Calculated properties

Within DFT (r2SCAN), BiHg2Ba in Fm-3m is found to have a computed band gap of 0.00 eV.
Within hybrid DFT (HSE06), layered perovskite Ti2Ca3O7 is found to have a computed band gap of 4.06 eV. Experiment gives it a band gap of 3.94 eV (single crystal, 300 K, optical absorption).